Simulation summary

LaCoSi₂ (space group Cmcm) by rVV10 -> volume 18.3 Å³/atom
ZrGaCd₂ (space group I4/mmm) by HSE06 hybrid DFT -> volume 20.5 Å³/atom
FrCsPb₂F₆ (space group Fm3̄m) by B3LYP -> volume 23.9 Å³/atom
Al₄CoNi (space group P2/m) by DFT-LDA -> volume 12.5 Å³/atom
Ge₅SSe₃Te (space group R3m), at p = 1.5 GPa by HSEsol+SOC -> volume 21.8 Å³/atom
Ga₃PAs₂ (space group Imm2) by rMS-RPBEl -> volume 22.4 Å³/atom
strontium pyrophosphate (Sr₂P₂O₇) (space group C2/m) by MACE-MPA-0+D3(BJ) (machine-learned potential) -> volume 14.8 Å³/atom; vs experiment: Sr2P2O7 (Pna21): volume 14.42 Å³/atom (diffraction)
potassium bismuth sulfide (KBiS₂) (space group P3̄m1) by r2SCAN meta-GGA -> volume 27.6 Å³/atom; vs experiment: KBiS2 (R-3m): volume 27.18 Å³/atom (293 K, diffraction)
GaAlSb₂ (space group I4̄2d) by mBEEF -> volume 29.1 Å³/atom
B4PAsSb2 (space group Pmm2) by HSE06 hybrid DFT -> volume 15.1 Å³/atom
InAl3AsSb3 (space group Cm), +3% biaxial strain in the (001) plane by DFT (PBEsol) -> volume 29.6 Å³/atom
ZnNiP (space group P4/nmm) by DFT (PBEsol) -> volume 12.8 Å³/atom